Calculated properties

crystal, space group, case, method, result, measured
LiSi, Fd-3m, -, RPBE, density of states within about 0.2 eV of the Fermi level 0.384 states/eV per atom, -
TiNbSiGe, "Pmmm, #47", +1% [001] uniaxial strain, DFT-PBEsol, "density of states within about 0.2 eV of the Fermi level 0.560 states/eV per atom; energy relative to the unstrained cell 0.658 meV/atom; uniaxial stress, positive in tension 1.466 GPa", -
L10 NiPt, "P4/mmm, #123", -, WC, density of states within about 0.2 eV of the Fermi level 1.595 states/eV per atom; mean Fermi velocity 3.152 10⁵ m/s; spin polarisation near the Fermi level -33.79 %; largest spin moment on one atom 0.599 μB, "Ni0.5Pt0.5 (alloy, Fm-3m): ordered moment 0.28 μB (for Ni, magnetic diffuse neutron scattering)"
W5Mo3, P2, at 16 GPa, DFT (r2SCAN), density of states within about 0.2 eV of the Fermi level 0.447 states/eV per atom, -
alpha-W2C, P-3m1, -, AM05, density of states within about 0.2 eV of the Fermi level 0.458 states/eV per atom; mean Fermi velocity 6.954 10⁵ m/s, -
B2NAs, "P-6m2, #187", keeping the B2NP lattice, r²SCAN+rVV10, density of states within about 0.2 eV of the Fermi level 0.002 states/eV per atom, -
CuSn4P3, P-6m2, at 1 GPa, DFT (r2SCAN), density of states within about 0.2 eV of the Fermi level 0.423 states/eV per atom, -
ScMnO3, "R-3c, #167", -, DFT (r2SCAN), density of states within about 0.2 eV of the Fermi level 0.106 states/eV per atom; spin polarisation near the Fermi level 100 %; largest spin moment on one atom 3.406 μB, "ScMnO3 (hexagonal, P63cm): ordered moment 4 μB (for Mn, 4.2 K, approximate)"